{"compound": "TiTaC", "space_group": "No. 160", "method": "PBEsol", "⟨ρλ⟩ (orientational average) [10⁻¹⁶ Ω m²]": 10.09, "resistivity–mean free path product in the basal plane [10⁻¹⁶ Ω m²]": 11.70, "(ρλ)_c [10⁻¹⁶ Ω m²]": 7.910, "VRH Poisson's ratio": 0.394}
{"compound": "AlH3 (alane)", "space_group": "No. 167", "system": "15 GPa", "method": "PBE", "volume [Å3/atom]": 6.5, "measured": "AlH3 (Pnnm) at ambient pressure: volume 9.52 Å³/atom (293 K, diffraction)"}
{"compound": "rock-salt NaCl", "space_group": "No. 225", "system": "2 GPa", "method": "AM05", "volume [Å3/atom]": 21.4, "measured": "NaCl (Fm-3m) at ambient pressure: volume 22.42 Å³/atom (295 K, diffraction)"}
{"compound": "KYS2", "space_group": "No. 166", "system": "4 GPa", "method": "r²SCAN", "volume [Å3/atom]": 24.1, "measured": "KYS2 (R-3m) at ambient pressure: volume 25.54 Å³/atom (293 K, diffraction)"}